First-principles data

Compound	Space group	Theory	Result	lab value
Ti$_2$ON$_2$	Iba2	DFT (r2SCAN)	calculated energy gap 1.3 eV	-
NaLiH$_2$	R$\bar{3}$m	a calculation of Eu²⁺'s light (r2SCAN+U ΔSCF and a learned potential's force constants)	Eu²⁺ emission bandwidth at 300 K 352 meV	-
tetragonal CsPb$_2$Cl$_5$	I4/mcm	DD-RSH-CAM with spin-orbit coupling	calculated energy gap 5.2 eV	optical gap 4.46 eV (powder, diffuse reflectance onset)
Y$_3$CNF$_2$	P2$_1$/m	DFT (r2SCAN)	ΔE$_f$ -2.5 eV/atom	-